First-principles data

Compound & Space group & System & Theory & Remark & ω$_{max}$(Γ) [cm-1] & expt. \\
\hline
tetragonal Li$_{2}$NaTaS$_{4}$ & P$\bar{4}$2m & (001) plane strained biaxially by +4.5% & DFT (PBEsol) & without LO-TO splitting & 434 & - \\
zinc-blende ZnS & F-43m & +2.25% shear strain between [110] and [001] & DFT (r2SCAN) & without LO-TO splitting & 276 & unstrained ZnS (F-43m): highest zone-centre phonon = 276.9 cm⁻¹ (inelastic neutron scattering at room temperature) \\
rhombohedral ZnIn$_{2}$SiO$_{6}$ & R3 & - & DFT (r2SCAN) & without LO-TO splitting & 712 & - \\
Ba2AgAuO4 & C2/m & +3.38% shear strain between [100] and [001] & PBE0+SOC & without LO-TO splitting & 580 & - \\
tetragonal Na$_{2}$LiSbSe$_{4}$ & I$\bar{4}$ & - & DFT (PBEsol) & doubtful: it relaxed to a cell whose proportions differ from the given one's by over 8%; without LO-TO splitting & 380 & - \\
trigonal LaYCN$_{2}$O$_{2}$ & P3m1 & external pressure of 15 GPa & hybrid DFT (HSE06) & without LO-TO splitting & 2240 & - \\
orthorhombic TiAg & Pmma & - & hybrid DFT (HSE06) & without LO-TO splitting & 217 & - \\
cubic MgZnGa & F$\bar{4}$3m & - & GAM & without LO-TO splitting & 221 & - \\
Ag2ZnSiS4 & I-4 & +0.8% uniaxial strain along [110] & HISS & without LO-TO splitting & 524 & - \\
rhombohedral In$_{4}$Al$_{3}$PAs$_{6}$ & R3m & - & MACE-MPA-0 (machine-learned potential) & without LO-TO splitting & 350 & - \\
Nb2Zr4B3C & C2 & - & DFT (r2SCAN) & without LO-TO splitting & 619 & - \\
ScCu4Al & F-43m & - & PET-OMat-S (machine-learned potential) & without LO-TO splitting & 332 & - \\
rhombohedral Hf$_{3}$S$_{3}$Se$_{2}$Te & R3 & - & r2SCAN+D3(BJ) & without LO-TO splitting & 298 & - \\
orthorhombic RbLiH$_{2}$I$_{4}$ & I222 & - & DFT (PBEsol) & without LO-TO splitting & 922 & - \\
orthorhombic SrAgZn$_{2}$In & Imm2 & - & MACE-MPA-0 (machine-learned potential) & without LO-TO splitting & 147 & - \\
Cs2Zn2SnTe4 & C2/m & - & DFT (r2SCAN) & without LO-TO splitting & 193 & - \\
orthorhombic Au$_{6}$LiAg & Cmmm & - & PET-MAD-S 1.6 (machine-learned potential) & without LO-TO splitting & 273 & - \\
rhombohedral MgPb$_{2}$ZnTe$_{4}$ & R3m & at the lattice parameters of MgHg$_{2}$ZnTe$_{4}$ & DFT (r2SCAN) & without LO-TO splitting & 307 & - \\
rhombohedral BeZn$_{4}$S$_{3}$Te$_{2}$ & R3m & (10$\bar{1}$0) plane strained biaxially by +2% & DFT (r2SCAN) & without LO-TO splitting & 494 & - \\
Pd3TeSe5 & R3 & - & MACE-MPA-0 (machine-learned potential) & without LO-TO splitting & 186 & - \\
monoclinic Ge$_{3}$P$_{2}$As & C2/m & - & DFT (PBEsol) & without LO-TO splitting & 349 & - \\
monoclinic Ba$_{2}$LaZrO$_{6}$ & C2/m & uniaxial strain ∥ [010]: -2.4% & MACE-MPA-0 (machine-learned potential) & without LO-TO splitting & 633 & - \\
orthorhombic Li$_{2}$HfO$_{3}$ (lithium hafnate) & Cmmm & - & DFT (PBEsol) & without LO-TO splitting & 641 & - \\
monoclinic PbHgSTe & Cm & - & DFT (PBEsol) & without LO-TO splitting & 294 & - \\
tetragonal Ag$_{3}$Pt$_{4}$Zn & I4/mmm & at the lattice parameters of Mg$_{3}$Pt$_{4}$Zn & DFT (PBEsol) & without LO-TO splitting & 226 & - \\
cubic VNb$_{6}$In & Pm$\bar{3}$ & - & SOGGA11 & without LO-TO splitting & 221 & - \\
ZnO & F-43m & +2.4% uniaxial strain along [001] & PBEsol0 & without LO-TO splitting & 416 & unstrained ZnO (P63mc): highest zone-centre phonon = 551.7 cm⁻¹ (single crystal, 10 K, inelastic neutron scattering) \\
tetragonal PbLaS$_{2}$F & P4/nmm & - & PET-MAD-S 1.6 (machine-learned potential) & without LO-TO splitting & 363 & - \\
tetragonal CuHg$_{2}$AlSe$_{4}$ & I$\bar{4}$ & - & DFT (r2SCAN) & without LO-TO splitting & 351 & - \\
tetragonal RbCsCaH$_{4}$ & I4mm & - & DFT (r2SCAN) & without LO-TO splitting & 1095 & - \\
orthorhombic MnCo$_{2}$Sn$_{3}$ & Cmmm & biaxially strained by +2% in the (100) plane, cell otherwise fixed & DFT (r2SCAN) & doubtful: the cells may be in different spin or electronic states, so their differences needn't come from the stated change; without LO-TO splitting & 235 & - \\
rhombohedral C$_{3}$Si$_{4}$Ge$_{7}$ & R3m & - & PET-MAD-S 1.6 (machine-learned potential) & without LO-TO splitting & 690 & - \\